Calculated properties

Calculations on Ra₂HoNbO₆ (Fm-3m) with r2SCAN yield a crystal density of 8.66 g/cm3 and an energy above the convex hull of competing phases of -79 meV per atom.
With r2SCAN, we obtain for cubic perovskite LiEuH₃ a mean atomic volume of 10.3 Å³/atom. As measured, LiEuH3 (Pm-3m) has a volume of 10.87 Å³/atom (diffraction).
With r2SCAN, we obtain for a (001)-oriented surface of Pd₂In (Pnma) a WF of 4.40 eV.
Calculations on LaUO4 (I41/amd) with r2SCAN yield a maximum on-site magnetic moment of 0.97 μB, a magnetization of 0.14 T and an energy by which FM order is favored over the best competing order of 5 meV per magnetic atom.
With the study of a defect (r2SCAN, along one configuration coordinate), we obtain for a Sb-on-Si substitution in X2-yttrium oxyorthosilicate a full width at half maximum of the defect emission at room temperature of 0.73 eV and a HR factor of the defect of 27.2.
With r2SCAN+rVV10, we obtain for Ag2ZnSiTe4 (I-4) a mean atomic volume of 29.3 Å³/atom.
With r2SCAN, we obtain for Sc₃MgRu₂ (P4/mmm) a shear modulus μ of 44 GPa and a Young's modulus of 113 GPa.
Calculations on Y5BSe4 (I4/m) with r2SCAN+rVV10 yield a shear modulus μ of 54 GPa and a Young's modulus of 133 GPa.
Calculations on a (011)-oriented surface of anilite Cu₇S₄ with r2SCAN yield a surface energy per unit area of 0.27 J m-2.
With HSE06, we obtain for CuIn₂AsSe₂ (I-4m2) a calculated smallest direct gap of 0.51 eV and a calculated band gap including spin-orbit coupling of 0.43 eV.
Calculations on NaCaMgFeSi₄O₁₂ (C2) with r2SCAN+U yield a ΔHf of -2.97 eV atom⁻¹.
With r2SCAN+rVV10, we obtain for Cs₂ZrSe₃ (Cmcm) a ΔHf of -1.64 eV atom⁻¹.
With r2SCAN, we obtain for Sr₃Fe₂O₅ (Immm) a maximum on-site magnetic moment of 3.30 μB, a magnetization of 0.00 T and an energy by which FM order is favored over the best competing order of -120.8 meV per magnetic atom. In experiments on it, the ordered moment is 2.76 μB (for Fe, 1.4 K, neutron powder diffraction).
With r2SCAN, we obtain for Ti₇NbC₈ (Fm-3m) a shear modulus μ of 202 GPa and a Young's modulus of 486 GPa.
With HSE06, we obtain for SrCd₃O₄ (C2/m) a calculated smallest direct gap of 2.01 eV, a calculated band gap including spin-orbit coupling of 1.81 eV, a crystal density of 7.29 g/cm3 and an energy above the convex hull of competing phases of 10 meV per atom.
With r2SCAN, we obtain for the (201) surface of Pd8Ga2P (C2/m) (remark: on (201), next to Pd) an activation barrier Ea for H₂O(ads) dissociation calculated with the r2SCAN functional of 1.18 eV, an Ea(H₂O(g) dissociative adsorption, r2SCAN) of 0.65 eV, a r2SCAN dissociative adsorption energy of H₂O (adjacent fragments) of 0.22 eV and a r2SCAN transition-state energy for H₂O dissociation of 0.655 eV.
With r2SCAN, we obtain for BiSc₃₁O₃₂(O₂)₁₆ (Cm) a crystal density of 4.26 g/cm3, an energy above the convex hull of competing phases of 88 meV per atom and a cohesive energy Ec of 6.28 eV atom⁻¹.
Calculations on YScIn (P6₃/mmc) with r2SCAN+rVV10 yield a mean atomic volume of 25.4 Å³/atom.
With r2SCAN, we obtain for a (110)-oriented surface of Hf₂TcPt (Fm-3m) a surface energy per unit area of 1.92 J m-2.
Calculations on TmFe₂Al (P6₃/mmc) with r2SCAN (remark: 4f moments left out) yield a maximum on-site magnetic moment of 2.42 μB, a magnetization of 0.00 T, an unsigned degree of spin polarisation at EF of 0.00 % and an energy by which FM order is favored over the best competing order of -19 meV per magnetic atom.
Calculations on a (11-1)-oriented surface of Zr₅N₆ (C2/m) with LDA yield a WF of 2.94 eV.
Calculations on Na₄Sn₃S₈ (C2/c) with r2SCAN yield a mean atomic volume of 24.5 Å³/atom.
With r2SCAN+rVV10, we obtain for a (21-31)-oriented surface of Pd₂₀Sb₇ (R-3) a surface energy per unit area of 1.52 J m-2.
With r2SCAN0, we obtain for Sr₂₃Ca₈YO₃₂ (P4/mmm) a calculated energy gap of 0.00 eV.